Within r2SCAN meta-GGA, a two-dimensional (2D) nanosheet of CdPb$_5$O$_6$ (remark: doubtful) is found to have a valence band maximum below the vacuum level of 4.66 eV.
MgZn$_5$S$_4$Se$_2$ [P3m1, trigonal] (at a pressure of 1 GPa) was studied in HSE06 hybrid DFT, where its calculated smallest direct gap equals 2.767 eV and its m$_h$* (harmonic average over directions) equals 0.461 m_0.
Within DFT (PBEsol), WV$_2$O$_6$ [C2, monoclinic] (remark: not the ground state) is found to have a formation enthalpy of -2.06 eV per atom.
Mn$_5$Fe$_4$Ni [P4/mmm, tetragonal] was studied in WC, where its calculated band gap E$_g$ equals 0.00 eV.
Measurements on ZnPo (F-43m) find a volume of 31.39 Å³/atom (diffraction). zinc blende ZnPo was studied in PET-MAD-S 1.6 (machine-learned potential), where its cell volume per atom equals 31.6 Å³/atom.
WTiV2O8 [Cm] was studied in r2SCAN meta-GGA, where its net spin moment equals 0.33 μB per atom.
Within PET-OMat-S (machine-learned potential), Nb$_7$Ni$_6$ mu phase (at a pressure of 10 GPa) is found to have a cell volume per atom of 13.9 Å³/atom.
RhAl5 [P4/mmm] was studied in DFT-LDA, where its electronic DOS in a window of about ±0.2 eV centered on the Fermi energy equals 0.353 states/eV per atom.
Ti3S4Te2 [C2/m] was studied in rVV10, where its formation enthalpy equals -1.16 eV per atom.
Within PBEsol+DMFT, B19 TiAu (under uniaxial strain of +0.75% in the [010] direction) is found to have a maximum PM-phase persistent d-shell moment of 0.592 μ_B, a highest instantaneous on-site magnetic moment of the d electrons of 1.746 μ_B and a m*/m$_{band}$ of 1.624.
Within r2SCANh, AlAg₂NaCl₆ [Fm-3m] is found to have a calculated smallest direct gap of 2.990 eV.
When Tb2O2S (P-3m1) is measured, the ordered moment is 8.36 μB (for Tb, 1.5 K). Tb$_2$O$_2$S [I4/mmm, tetragonal] was studied in DFT-LDA, where its maximum atom-resolved spin moment equals 5.870 μ_B.
ScTiTaO$_6$ [P-31c, trigonal] was studied in DFT (PBEsol), where its bulk modulus B$_0$ equals 183 GPa.
Pr$_2$O$_2$Se [P-3m1, trigonal] (cell parameters taken from Pr$_2$O$_2$S) was studied in r2SCAN+SOC, where its maximum atom-resolved spin moment equals 1.827 μ_B.
CuAgSc$_2$S$_3$Te [Cm, monoclinic] was studied in DFT (PBEsol), where its cell volume per atom equals 23.5 Å³/atom.
Ti2Nb2MoNi [P4mm] (-1.5% biaxial strain in the (110) plane) was studied in HSE06 hybrid DFT, where its electronic DOS in a window of about ±0.2 eV centered on the Fermi energy equals 0.752 states/eV per atom.
Within HSE06 hybrid DFT, Ba$_2$SrBr$_6$ [P-62m, hexagonal] is found to have a formation enthalpy of -2.45 eV per atom.
Nb$_3$Co$_2$NiSi$_3$ [P3m1, trigonal] was studied in r2SCAN meta-GGA, where its density equals 6.603 g/cm³, its average nearest-neighbor distance equals 2.399 angstrom, its lattice parameter along the a axis equals 3.854 angstrom, its unit-cell parameter c equals 10.55 angstrom and its average first-shell bond length around the Nb site equals 2.676 angstrom.
CIN [R3m, rhombohedral] (at a pressure of 1 GPa) was studied in r2SCAN+D3(BJ)-ATM+SOC, where its effective mass of electrons equals 0.89 m_0.
Ni5AuIn2 [I4/mmm] was studied in SevenNet-l3i5 (machine-learned potential), where its G$_H$ equals 46.13 GPa, its Young's modulus E in the Hill approximation equals 124.4 GPa, its C11 equals 208.7 GPa, its C12 equals 92.63 GPa, its C13 equals 116.9 GPa and its C33 equals 161.6 GPa.
Within HSE06 hybrid DFT, Mg2CdZnTe4 [C2] is found to have a formation enthalpy of -0.81 eV per atom.
Pt3AuPd2Cu6 [I4mm] (-1.5% biaxial strain in the (100) plane) was studied in EAM (force field), where its elastic strain energy equals 2.670 meV per atom and its avg. in-plane stress (+ = tension) equals -2.259 GPa.
Ti3NbAl8 [Cm] (+2% uniaxial strain along [010]) was studied in LAK, where its electronic DOS in a window of about ±0.4 eV centered on the Fermi energy equals 0.388 states/eV per atom.
CuMo$_8$ [I4/mmm, tetragonal] (under uniaxial strain of +1% in the [110] direction) was studied in DFT-LDA, where its electronic DOS in a window of about ±0.2 eV centered on the Fermi energy equals 0.795 states/eV per atom.
CuInSn$_2$O$_6$ [R3, rhombohedral] (under uniaxial strain of -2% in the [11-20] direction) was studied in r2SCAN meta-GGA, where its elastic strain energy equals 3.100 meV per atom and its uniaxial stress (+ tensile, − compressive) equals -3.860 GPa.
Within GLLB-SC, V$_2$MoO$_8$ [Cmm2, orthorhombic] (under uniaxial strain of +1.5% in the [100] direction) is found to have a m$_h$* (harmonic average over directions) of 2.044 m_0.
NbPtPb [P-62m] was studied in PET-OMAD-S (machine-learned potential), where its G$_H$ equals 25.94 GPa, its Young's modulus E in the Hill approximation equals 73.70 GPa, its C11 equals 206.2 GPa, its C12 equals 160.0 GPa, its C13 equals 135.4 GPa and its C33 equals 156.3 GPa.
Within rVV10, NOBr [Pnma, orthorhombic] is found to have a cell volume per atom of 19.9 Å³/atom.
MnFeIr$_2$Co$_2$Pb$_2$ [P-4m2, tetragonal] was studied in DFT (PBEsol), where its spin polarisation of the electronic states near the Fermi level equals -55.59 % and its maximum atom-resolved spin moment equals 3.573 μ_B.
thoreaulite (Ta$_2$SnO$_6$) (uniaxially strained by +2% along [010], zero transverse strain) was studied in DFT (PBEsol), where its calculated smallest direct gap equals 2.243 eV.
Within DFT (PBEsol), Cu$_2$InSn [Pmmn, orthorhombic] (starting from the Pmmn structure) (remark: without LO-TO splitting) is found to have a top zone-centre optical mode of 241 cm-1.
Within PBEsol+SOC, Sc4GeSe3 [Cmmm] is found to have an electronic DOS in a window of about ±0.2 eV centered on the Fermi energy of 0.447 states/eV per atom.